Computed values

Task: estimate the r2SCAN result for TbRu2B2 in I4/mmm (uniaxial [110] strain of -0.5%).
Answer: net magnetic moment μ 1.2 μB per atom

Q: What does SOGGA11 give for Ba2SrS3 in Immm?
A: The softest optical mode frequency at q = 0 (negative if unstable) is 62.33 cm⁻¹.

Task: estimate the BLYP result for VPd2Au in Fmmm (remark: doubtful: it includes the strain energy of another functional's geometry).
Answer: E_form -0.1 eV/atom

Q: What does B1WC give for K2Rb2SSe in P4mm?
A: The strong-absorption onset (α = 10 μm⁻¹) is 3.820 eV, the R at 589 nm is 10.43 %, the 589 nm refractive index is 1.954, the imaginary part of the refractive index at 589 nm is 0.000, the 193 nm refractive index is 1.578 and the imaginary part of the refractive index at 193 nm is 1.062.

Experimentally, AgAlO2 (R-3m) at ambient pressure has an optical gap of 3.6 eV (powder, diffuse reflectance).
Task: estimate the LDA result for α-silver aluminium oxide (3 GPa).
Answer: computed energy band gap 1.7 eV

Q: What does HSE06 give for Ag2ZnPbSe4 in I-4?
A: The computed Eg^dir is 0.319 eV and the direction-averaged hole mass mh (harmonic mean) is 0.127 m₀.

Q: What does OFR2 give for Ba2SnSbO6 in Fm-3m?
A: The DOS within ~0.2 eV of EF is 0.084 states/eV per atom.

Task: estimate the r2SCAN result for EuIrCuZn in R3m.
Answer: softest optical mode frequency at q = 0 (negative if unstable) 62.11 cm⁻¹

Q: What does r2SCAN give for Zr4N in Pm-3m?
A: The E_form is -0.8 eV/atom.

In the lab, Ti3Pt (Pm-3n) shows a volume of 15.91 Å³/atom (diffraction).
Q: What does HSE06 give for Ti3Pt in Pm-3n?
A: The mean atomic volume is 16 A^3/atom.

Q: What does HSE06 give for PbLaAuSeTe2 in Cmcm (on the lattice of PbLaAgSeTe2)?
A: The avg. NN distance rNN is 2.878 Å and the average Au-site bond length (4 nearest neighbors) is 2.748 Å.

Task: estimate the r2SCAN+D3(BJ) result for BaHN in I4mm.
Answer: direction-averaged hole mass mh (harmonic mean) 0.785 m₀

Q: What does PET-OMat-S (machine-learned potential) give for TiAl7 in Fm-3m (remark: without LO-TO splitting)?
A: The top zone-centre optical mode is 324 cm⁻¹.

Task: estimate the HISS result for V3P in Pm-3n.
Answer: longitudinal wave speed cL in a polycrystal 8.364 km s⁻¹, aggregate shear-wave velocity VS 4.787 km s⁻¹ and elastic Debye temperature θD 694.5 K

Task: estimate the MS0 result for Sc4Co in I4/m (+1% biaxial strain in (100), no Poisson relaxation).
Answer: DOS within ~0.2 eV of EF 1.105 states/eV per atom

Q: What does PBEsol give for SrZnO2 in P4/mmm (remark: without LO-TO splitting)?
A: The top zone-centre optical mode is 483 cm⁻¹.

Experiment gives unstrained SnS (Pnma) a volume of 24.31 Å³/atom (diffraction).
Q: What does r2SCAN give for alpha-stannous sulfide (uniaxial [010] strain of -2.25%)?
A: The mean atomic volume is 26 A^3/atom.

Q: What does BLYP give for Ru3CuAl4 in Pmmm?
A: The DOS within ~0.2 eV of EF is 0.247 states/eV per atom.

Task: estimate the PET-OMat-S (machine-learned potential) result for Nb4CN in C2/m.
Answer: E_form -0.7 eV/atom

Task: estimate the MACE-MPA-0+D3(BJ) (machine-learned potential) result for SrAlInSnO6 in R3.
Answer: E_form -2.4 eV/atom

Q: What does HSE06 give for AgMg3Zn2 in Amm2?
A: The E_form is -0.1 eV/atom.

Q: What does rVV10 give for ZrMoSe3Te in P3m1 (4 GPa)?
A: The softest optical mode frequency at q = 0 (negative if unstable) is 27.33 cm⁻¹.

In experiments on unstrained SiO2 (P3221), the highest zone-centre phonon is 1157 cm⁻¹ (1.5 K, infrared reflectivity fit).
Task: estimate the PBEsol result for alpha-quartz silicon(IV) oxide (+2% biaxial strain parallel to (0001)) (remark: without LO-TO splitting).
Answer: top zone-centre optical mode 1140 cm⁻¹

Task: estimate the PBEsol result for MgPb3SnS5 in R3m (under uniaxial strain of -3.6% in the [0001] direction, other dimensions fixed).
Answer: energy relative to the unstrained structure 9.449 meV/atom and stress along the uniaxial loading direction (positive for tension) -3.583 GPa